| crystal | symmetry | system | functional | remark | result | experiment |
|---|---|---|---|---|---|---|
| AlPtCoTi | Pmmm, no. 47 | - | PBE | - | near-Fermi-level density of states (DOS, window half-width ≈ 0.4 eV) 0.790 states/eV per atom; spin polarisation near the Fermi level 20.22 %; highest spin moment of any atom 0.907 μ_B; shear modulus (VRH average) 50.65 GPa; Hill Young's modulus E$_{H}$ 137.8 GPa; Voigt-Reuss-Hill Poisson ratio ν$_{VRH}$ 0.360 | - |
| Ga$_{2}$NP | P3m1, no. 156 | point defect Te$_\text{P}$, 1 in every 9 substituted | r²SCAN | - | cell length a 3.551 Å; unit cell dimension c 5.892 Å; average bond length at the dopant site (4 nearest neighbors) 2.543 Å; per-atom volume change ΔV/V$_{0}$ 3.113 % | - |
| Zr$_{3}$HfC$_{2}$N$_{2}$ | C2, no. 5 | - | PET-MAD-S 1.6 (machine-learned potential) | - | cell volume per atom 12 Å³ per atom | - |
| TiZrN$_{2}$ | R$\bar{3}$m, no. 166 | - | WC | - | near-Fermi-level density of states (DOS, window half-width ≈ 0.4 eV) 0.388 states/eV per atom | - |
| (11$\bar{2}$0)-oriented PtBaSb surface | P$\bar{6}$m2, no. 187 | 9.2 Å slab | r²SCAN | doubtful: it includes the strain energy of another functional's geometry | surface formation energy 0.8 J/m2 | - |
| VMoS$_{4}$ | Pmma, no. 51 | sheet, 2-layer slab | PBE+D3(BJ) | - | mean NN distance 2.353 Å; thickness between the outermost atoms 8.983 Å; average interlayer spacing 5.910 Å | - |
| ThSi2-type BaGe2 | I41/amd | - | PET-MAD-S 1.6 (machine-learned potential) | - | cell volume per atom 28 Å³ per atom | volume = 27.76 Å³/atom (diffraction) |
| InAl2N3 | Cmc21 | neutral Al vacancy (site 1 of 2), 24-atom cell | PBE+D4 | - | computed largest energy gap near the Fermi level 0.593 eV; computed HOMO-LUMO gap 0.000 eV | - |
| 2H-CuGaO$_{2}$ | P6$_{3}$/mmc, no. 194 | - | PBE | - | computed bandgap energy 0.8 eV | CuGaO2 (delafossite): optical gap = 3.6 eV (direct absorption edge) |
| (001)-oriented zirconium surface | Fm$\bar{3}$m, no. 225 | 6.7 Å slab | MS2 | - | near-Fermi-level density of states (DOS, window half-width ≈ 0.2 eV) 1.926 states/eV per atom | - |
| Mg$_{2}$H$_{4}$MoWO$_{10}$ | P1, no. 1 | - | PBEsol | - | ΔE$_{mix}$ vs. P$\bar{1}$ MgH$_{2}$MoO$_{5}$ and P$\bar{1}$ MgH$_{2}$WO$_{5}$ 0.111 meV/atom | - |
| ordered GaAl0.5In0.5O3 | R3, no. 146 | - | PBEsol | doubtful | hole conductivity effective mass (directional harmonic mean) 1.469 mₑ | - |
| MnP2GeSe6 | - | neutral Se-on-P antisite in a sheet, 30-atom cell | PBEsol | - | thickness between the outermost atoms 3.424 Å; average displacement of first-nearest-neighbor atoms away from the defect site 0.209 Å; displacement d$_{max}$ of the most displaced host atom 0.423 Å | - |
| Mo$_{4}$NbZrS$_{12}$ | Cm, no. 8 | - | GFN1-xTB (tight binding) | - | near-Fermi-level density of states (DOS, window half-width ≈ 0.4 eV) 0.493 states/eV per atom; shear modulus (VRH average) 21.80 GPa; Hill Young's modulus E$_{H}$ 57.23 GPa; highest Gamma-point phonon wavenumber of the calculated cell 375.6 cm-1; ΔE$_{mix}$ vs. Cm NbMo$_{2}$S$_{6}$ and Cm ZrMo$_{2}$S$_{6}$ -8.207 meV/atom; Voigt-Reuss-Hill Poisson ratio ν$_{VRH}$ 0.313 | - |
| (0001)-oriented Rh$_{3}$Si$_{2}$ surface | P$\bar{3}$m1, no. 164 | 5.0 Å slab | revPBE | - | near-Fermi-level density of states (DOS, window half-width ≈ 0.2 eV) 0.554 states/eV per atom | - |
| InSc$_{3}$YN$_{5}$ | R3m, no. 160 | - | PBE | - | cell length a 3.286 Å; unit cell dimension c 39.89 Å | - |
| CsCNS | - | (100) film, roughly 8 Å in thickness, outermost S sites occupied by Se | PBE+D3(BJ) | - | computed bandgap energy 3.8 eV | - |
| PtHfGe$_{2}$ | Pmn2$_{1}$, no. 31 | - | r2SCAN+SOC | - | computed bandgap energy 0.0 eV | - |
| InSb3Se3TeS2 | - | sheet | PBE+D3 | doubtful | ionization energy 5.3 eV | - |
| Ge3N4 | P31c | neutral Ge vacancy (site 2 of 2), 28-atom cell | PBEsol | - | computed largest energy gap near the Fermi level 1.361 eV; computed HOMO-LUMO gap 0.000 eV | - |
| SnSi$_{4}$C$_{5}$ | Cm, no. 8 | neutral point defect Vac$_\text{C}$ (site 3 of 5), relative to the pure elements, supercell of 30 atoms | SevenNet-l3i5+D3(BJ) (machine-learned potential) | - | E$_{form}$ 3.1 eV | - |
| (111)-oriented aluminum surface | Fm$\bar{3}$m, no. 225 | 18.7 Å slab | PBE | - | mean NN distance 2.853 Å; slab thickness d between the centres of the outermost atoms 16.46 Å; shortest nearest-neighbor distance 2.853 Å | - |
| rock-salt rubidium bromide | - | point defect S$_\text{Br}$, with 25% sulfur | PBE | - | cell spin magnetic moment 1 μ_B; highest spin moment of any atom 0.848 μ_B | - |
| thortveitite-type magnesium pyroarsenate | - | - | PBEsol | - | cell length a 6.518 Å; lattice parameter b 8.581 Å; unit cell dimension c 4.782 Å; crystal density 3.953 g cm⁻³; mean NN distance 1.756 Å; β (conventional cell) 102.8 deg | a = 6.567, b = 8.524, c = 4.739 Å (X-ray diffraction, on the paper's own axes), density = 3.982 g/cm³ (thortveitite type, directly measured density) |